First-principles data

Within r2SCAN meta-GGA, the (001) facet of GeNbSe (P4/nmm) is found to have a specific surface energy of 0.06 J m⁻².
Within PET-OMat, anharmonic (SCPH), on a structure that the potential relaxed and DFT didn't, Sn₂Bi₂TlPTe₄ (Cm) (temperature: 300) is found to have a static frequency of the softest supercell mode at 300 K from SCPH with an MLIP of 12 cm^-1, a SCPH static frequency of the lowest cell-doubling phonon at 300 K with an MLIP of 12 cm^-1, a static-limit frequency of the softest q = 0 optical phonon (if polar) at 300 K from SCPH with a machine-learned force field of 17 cm^-1, an anharmonicity measure σ including zero-point motion at 300 K from SCPH with a machine-learned potential of 0.38, a MLIP-based SCPH lattice vibrational free energy at 300 K of -85.6 meV atom⁻¹ and an onset temperature of phonon stability (SCPH, ML potential) of 100 K.
Within r2SCAN meta-GGA, cadmium beryllium sulfide (Cd₄BeS₅) (I-4) is found to have a net magnetic moment μ of 0.00 μB/atom.
Within r2SCAN+rVV10, the (001) surface of Nb5GeSb2 (I4/mcm) is found to have a work function φ of 3.94 eV.
VO(SO4) (P4) was studied in r2SCAN+U, where its shear modulus G equals 51 GPa and its modulus of elasticity equals 118 GPa.
Within an optimally tuned hybrid (PBE-based, with a spin-orbit correction), LiBSe₂ (I-42d) is found to have a calculated band gap indirectness (E_dir − E_g) from the optimally tuned hybrid of 0.00 eV.
Within r2SCAN meta-GGA, tantalum molybdenum oxide (Ta₂MoO₈) (Cmm2) is found to have an ε_∞ (r2SCAN) of 6.15.
Within r2SCAN+rVV10, pyrochlore bismuth pyrotitanate is found to have a formation energy from the elements of -2.44 eV atom⁻¹.
the W-Re-Al compound WRe₄Al₄ (I4/mmm) was studied in r2SCAN, quasi-harmonic to first order, where its r²SCAN orientation-averaged coefficient of linear thermal expansion at 300 K equals 6.1 ppm/K, its average linear thermal expansion coefficient from 300 to 1000 K calculated with r2SCAN equals 6.7 ppm/K, its thermodynamic Gruneisen parameter γ_th at T = 300 K from the r2SCAN meta-GGA equals 1.70 and its constant-volume thermal pressure coefficient at 300 K from the r2SCAN functional equals 4.38 MPa/K.
Within r2SCAN+U, Cu3VO4 (I-42m) is found to have a calculated bandgap of 1.12 eV. Experiment gives it an optical gap of 1.17 eV (roughly, at an unstated temperature, by diffuse reflectance, on a powder).
lithium lutetium titanium oxide (LiLuTi₂O₆) (Pnma) was studied in r2SCAN with the gap of HSE06, with independent particles, where its maximum principal long-wavelength index of refraction equals 2.28 and its Wemple–DiDomenico oscillator energy equals 7.7 eV.
Within AMSET without the carriers' screening of phonons (r2SCAN's bands fitted to HSE06's, with spin-orbit coupling), Se₂S (P2₁/c) (temperature: 900, bands: hse06, carriers: electrons, doping: 19) is found to have a thermoelectric power from AMSET for 10¹⁹ electrons/cm³ at 900 K of -553 μV K⁻¹, a peak n-type thermoelectric power factor S²σ at 900 K from AMSET of 14.8 μW/(cm K²), a (S²σ)_max along the best-performing axis (n-type, T = 900 K, AMSET) of 29.2 μW/(cm K²), an n-type power factor anisotropy at 900 K (AMSET, best-axis peak over worst-axis value at the same doping) of 7.2 and a maximum n-type thermoelectric figure of merit at 900 K for an assumed κ_L of 0.95.
Within r2SCAN meta-GGA, potassium bismuth telluride (K₃BiTe₃) (P2₁3) is found to have an incompressibility of 12 GPa.
Within r2SCAN meta-GGA, the Mo-Zn-Ga compound Mo₂ZnGa₇ (R-3m) (remark: the magnetic order is undecided) is found to have a net magnetic moment μ of 0.04 μB/atom.
Pb₂PoTe (R-3m) was studied in HSE06 hybrid DFT, where its calculated bandgap equals 0.89 eV.
Within HSE06 hybrid DFT, orthorhombic bismuth metasilicate (Cmc2₁) is found to have a formation energy from the elements of -1.82 eV atom⁻¹.